Computed values

Q: What does B3LYP give for TiSiC2 in P63mc?
A: The calculated smallest direct gap is 2.491 eV.

Task: estimate the sX-LDA result for Au2GeSe3 in Cc.
Answer: calculated smallest direct gap 1.603 eV

Task: estimate the B1WC result for Be2Zn2STe3 in Pmm2.
Answer: calculated smallest direct gap 2.372 eV and median energy of the optical transitions 5.937 eV

Q: What does HSE06+D3 give for CS2 in Pbcn?
A: The calculated smallest direct gap is 4.106 eV and the hole mass (harmonic mean over directions) is 1.369 m_e.

Experimentally, unstrained AgAlS2 (chalcopyrite, I-42d) has a band gap of 3.13 eV.
Q: What does HSE06 hybrid DFT give for chalcopyrite AgAlS2 (+4.5% shear strain between [110] and [001])?
A: The calculated smallest direct gap is 3.149 eV, the energy relative to the unstrained cell is 3.318 meV/atom and the shear stress is 1.295 GPa.

Task: estimate the HSE06+D3(BJ) result for BiSbP2Te6 in Cm (-1.5% biaxial strain in the (100) plane).
Answer: calculated smallest direct gap 0.600 eV

Measurements on unstrained GeO2 (hexagonal, quartz type, P3121) find a band gap of 6.6 eV.
Q: What does GGA-PBEsol give for quartz-type GeO2 (+1.5% uniaxial strain along [1-100], other dimensions held)?
A: The calculated smallest direct gap is 3.394 eV.

Measurements on Ne (solid, Fm-3m) at ambient pressure find a band gap of 21.4 eV (single crystal).
Task: estimate the HSE06+D3 result for Ne in Fm-3m (at 4.5 GPa).
Answer: calculated smallest direct gap 15.55 eV

Q: What does HSE06 hybrid DFT give for Mg2Cd2S3Se in R3m?
A: The calculated smallest direct gap is 2.733 eV, the hole mass (harmonic mean over directions) is 0.531 m_e and the median energy of the optical transitions is 7.313 eV.

Q: What does TM give for Sn2HfSiO6 in R3?
A: The calculated smallest direct gap is 3.191 eV.

Task: estimate the DD-r2SCANH result for Zn2SnGeN4 in Pmn21 (+2.25% biaxial strain in the (010) plane).
Answer: calculated smallest direct gap 1.712 eV

Q: What does GW (G0W0@PBEsol) give for Cs2AuAs in Cmcm?
A: The calculated smallest direct gap is 1.694 eV.

Q: What does GGA-PBEsol give for LiHS in Pmc21?
A: The calculated smallest direct gap is 3.314 eV.

Q: What does HSE06 hybrid DFT give for BaCaNH in P63mc (-1.2% uniaxial strain along [0001])?
A: The calculated smallest direct gap is 2.833 eV, the hole mass (harmonic mean over directions) is 1.781 m_e, the energy relative to the unstrained cell is 0.713 meV/atom and the uniaxial stress, positive in tension is -0.861 GPa.

In the lab, SrIn2O4 (orthorhombic, Pnma) shows a band gap of 3.67 eV (powder, diffuse reflectance).
Task: estimate the DFT-LDA result for SrIn2O4 in I4/mmm.
Answer: calculated smallest direct gap 1.001 eV

Task: estimate the r2SCAN+D3(BJ) result for InAl5P5Sb in Cm.
Answer: calculated smallest direct gap 1.175 eV